{"compound": "Cd2Sn2As3P", "space_group": "C2", "method": "r²SCAN+rVV10", "bulk modulus [GPa]": 60}
{"compound": "BaNi2Cu3", "space_group": "P6/mmm", "method": "r²SCAN", "bulk modulus [GPa]": 97}
{"compound": "Mo₄N₃", "space_group": "Imm2, orthorhombic", "method": "r²SCAN", "bulk modulus [GPa]": 356}
{"compound": "Ni7GaAs2", "space_group": "I4/mmm", "method": "r²SCAN", "bulk modulus [GPa]": 181}
{"compound": "BaAgP", "space_group": "P63/mmc", "method": "r²SCAN", "bulk modulus [GPa]": 56}
{"compound": "Co₈Fe₃Ga₄Sc", "space_group": "R3̄m, rhombohedral", "method": "r²SCAN", "bulk modulus [GPa]": 181}
{"compound": "FePt₂Ti", "space_group": "P4/mmm, tetragonal", "method": "r²SCAN", "bulk modulus [GPa]": 210}
{"compound": "paramontroseite O₂V", "space_group": "Pnma, orthorhombic", "method": "r²SCAN", "bulk modulus [GPa]": 88, "lab value": "O2V (monoclinic M1, P21/c): bulk modulus 194 GPa (single crystal, 300 K, single-crystal XRD equation of state)"}